Simulation summary

We ran HSE06 on magnesium molybdate (MgMoO4) (space group P-1, no. 2) and found that its calculated minimum direct band gap is 4.28 eV and its volumetric mass density is 4.68 g cm⁻³. In experiments on MgMoO4 (C2/m), the band gap is 4.97 eV (single crystal, optical absorption edge).

When Mg3ZnSe4 (space group Pmn21, no. 31) is calculated with HSE06, the calculated minimum direct band gap is 3.34 eV and the calculated band gap including spin-orbit coupling is 3.21 eV.

When tristrontium aluminate (Sr3Al2O6) (space group P21/c, no. 14) is calculated with HSE06, the calculated minimum direct band gap is 4.49 eV. Experiment gives Sr3Al2O6 (Pa-3) a band gap of 6.3 eV.

We ran HSE06 on SrBeS2 (space group I-42d, no. 122) and found that its calculated minimum direct band gap is 3.64 eV, its calculated band gap including spin-orbit coupling is 3.64 eV, its volumetric mass density is 3.31 g cm⁻³ and its E_compound − E_competing phases is 167 meV/atom.

When Pb18TiSiO22 (space group I4, no. 79) is calculated with HSE06+D3, the calculated minimum direct band gap is 2.77 eV, the calculated band gap including spin-orbit coupling is 2.48 eV, the volumetric mass density is 9.35 g cm⁻³ and the E_compound − E_competing phases is 70 meV/atom.

When LiSr3RuO6 (space group R-3c, no. 167) is calculated with HSE06, the calculated minimum direct band gap is 2.93 eV and the calculated band gap including spin-orbit coupling is 2.85 eV.

We ran HSE06 on Zn3BeSe4 (space group I-42m, no. 121) and found that its calculated minimum direct band gap is 2.98 eV and its calculated band gap including spin-orbit coupling is 2.84 eV.

We ran HSE06 on RhSnS (space group P21/c, no. 14) and found that its calculated minimum direct band gap is 0.90 eV and its calculated band gap including spin-orbit coupling is 0.55 eV.

We ran HSE06 on Be4TeO7 (space group F-43m) and found that its calculated minimum direct band gap is 3.67 eV, its calculated band gap including spin-orbit coupling is 3.68 eV, its volumetric mass density is 4.23 g cm⁻³ and its E_compound − E_competing phases is -71 meV/atom. As measured, it has a density of 4.2 g/cm³ (cubic, powder, measured density).

When realgar (As4S4) (space group P21/c) is calculated with HSE06, the calculated minimum direct band gap is 2.48 eV.

When neodymium orthoantimonate (NdSbO4) (space group C2/c, no. 15) is calculated with HSE06 (remark: 4f levels left out), the calculated minimum direct band gap is 4.19 eV.

We ran HSE06 on Ag2GeS3 (space group Cmc21, no. 36) and found that its calculated minimum direct band gap is 1.80 eV and its calculated band gap including spin-orbit coupling is 1.62 eV. Experiment gives it a smallest direct gap of 2.13 eV (powder, UV-vis diffuse reflectance) and an optical gap of 2.04 eV (extrapolated as for an indirect gap, at an unstated temperature, by diffuse reflectance, on a polycrystalline sample).